formula, space group, case, theory, remark, result, lab value
TaFeAuAl, F-43m, -, LDA, not the ground state, E_form -0.10 eV/atom, -
Zn4SSe3, P3m1, at 1.5 GPa, HSE06, -, theoretical bandgap energy 2.54 eV, -
rhombohedral antimony, R-3m, "+1% biaxial strain in the (11-20) plane, other dimensions held", HSE06, without LO-TO splitting, ω_max(Γ) 167 cm^-1, "unstrained Sb (A7 (Sb-I), R-3m): highest zone-centre phonon = 149.8 cm⁻¹ (300 K, Raman spectroscopy)"
GeSiC2, P-4m2, at 4 GPa, PBEsol, -, long-wavelength refractive index n_∞ averaged over polarisation directions 2.738, -
Al2Te3, Imm2, -, mBJ, -, theoretical bandgap energy 1.51 eV, Al2Te3 (phase not stated): band gap = 2.4 eV
Ca4YScS6, C2/m, -, BEEF-vdW, -, E_form -2.13 eV/atom, -
PtZr2S3Se3, P3m1, -, rVV10, -, C33 41.81 GPa; C44 13.06 GPa; Poisson's ratio ν_H in the Hill approximation 0.242, -
SrCaYAgSe4, P2/m, -1.6% biaxial strain in the (001) plane, mTASK, -, theoretical bandgap energy 2.20 eV, -
In6P5N, C222, -, r2SCAN, -, E_form -0.27 eV/atom, -
LaPt3Ga4, P4/mmm, -, PET-OMAD-S (machine-learned potential), without LO-TO splitting, ω_max(Γ) 195 cm^-1, -
Ga3Al2Bi4Sb, P1, -, PET-OMat-S (machine-learned potential), -, polycrystalline shear modulus in the Voigt-Reuss-Hill approximation 22.24 GPa; Hill Young's modulus E_H 55.41 GPa; max. Γ phonon freq. (computed cell) 274.0 cm^-1; mixing enthalpy with respect to C2 Ga3Al2Sb5 and C2 Ga3Al2Bi5 4.113 meV/atom; Poisson's ratio ν_H in the Hill approximation 0.246; aggregate compressional wave velocity V_P 3.276 km s⁻¹, -
Ca2Ag2SeTeF2, P4mm, on the lattice of Sr2Ag2SeTeF2, PBEsol, without LO-TO splitting, ω_max(Γ) 252 cm^-1, -
Sn2Ge3, Imma, -, PET-OMAD-S (machine-learned potential), -, polycrystalline shear modulus in the Voigt-Reuss-Hill approximation 24.97 GPa; Hill Young's modulus E_H 64.42 GPa; Poisson's ratio ν_H in the Hill approximation 0.290; empirical-model Hv 3.770 GPa; aggregate compressional wave velocity V_P 3.910 km s⁻¹; transverse elastic wave velocity in the polycrystal 2.127 km s⁻¹, -
LaAu5, P4/mmm, -, r2SCAN-L, -, V/N 21.1 Å³ per atom, -
Fr2WOCl5, I4mm, "+3% biaxial strain in the (001) plane, other dimensions held", optB86b-vdW, "doubtful: the average over energy may be far from the value at the Fermi level itself, and can even change the other way", electronic density of states near the Fermi level (within about 0.2 eV) 0.546 states/eV per atom, -
AuCuIn2Te4, I-4, -, BEEF-vdW, -, E_form -0.24 eV/atom, -
LiBaSb, P-6m2, -, PBEsol, -, E_form -0.92 eV/atom, -
Hg3Ga3Te2SeI3, P31m, -, rVV10, -, theoretical bandgap energy 0.34 eV, -
MoWPt10, C2/m, -, EAM (force field), -, V/N 15.4 Å³ per atom, -
aluminum arsenide (AlAs), -, +0.75% biaxial strain in the (110) plane, TM, -, theoretical minimum vertical band gap 2.275 eV, unstrained AlAs (F-43m): smallest direct gap = 2.9 eV (300 K)
ZnInGaTe2S2, P1, -, AM05, doubtful: it includes the strain energy of another functional's geometry, E_form -0.47 eV/atom, -
TlCdRhCl6, P312, -, optB88-vdW, -, electron effective mass 1.05 m_0, -
MgO, P63/m, -, SCAN, doubtful: it includes the strain energy of another functional's geometry, E_form -2.87 eV/atom, "MgO (periclase, Fm-3m): formation enthalpy = -601.7 kJ/mol, or -3.1181 eV/atom (298 K, coarse crystals)"
CaHgF4, P4/mmm, -, LDA, doubtful: it includes the strain energy of another functional's geometry, mixing enthalpy with respect to Fm-3m CaF2 and Fm-3m HgF2 3.619 meV/atom, -
InGeTe, R-3m, on the lattice of InSnTe, HSE06, -, theoretical bandgap energy 0.00 eV, -
Mg5S4Se, R3m, -, PBEsol, -, softest optical mode frequency at q = 0 (negative if unstable) 40.79 cm^-1, -
C15 TaV2, Fd-3m, -, r2SCAN, doubtful, electron-phonon mass enhancement parameter λ 1.188; electron mean free path (EMFP) at 300 K 1.334 nm, -
KAgGeCl6, F-43m, -, PBEsol, doubtful, reciprocal of the direction-averaged inverse hole effective mass 1.332 m_0, -
AgZn2Al, Pmmn, -, r2SCAN, -, electron-phonon mass enhancement parameter λ 0.361; electron mean free path (EMFP) at 300 K 16.02 nm, -
RbLiZnO2, P3m1, -, MACE-MPA-0 (machine-learned potential), without LO-TO splitting, ω_max(Γ) 494 cm^-1, -
V3W5, Im-3m, +0.75% biaxial strain in the (110) plane, PBEsol, without LO-TO splitting, ω_max(Γ) 302 cm^-1, -
MgZn2S3, I-4m2, +0.75% shear strain between [001] and [110], GW (G₀W₀@r2SCAN), -, theoretical bandgap energy 3.98 eV, -